matlockite-type SrFCl (space group P4/nmm) was studied in DFT (PBEsol), where its lattice parameter a equals 4.092 Å, its unit cell dimension c equals 6.916 Å, its mass per unit volume equals 4.075 g/cc and its mean nearest-neighbour (NN) spacing equals 2.669 Å. When it is measured, a = 4.126, c = 6.958 Å.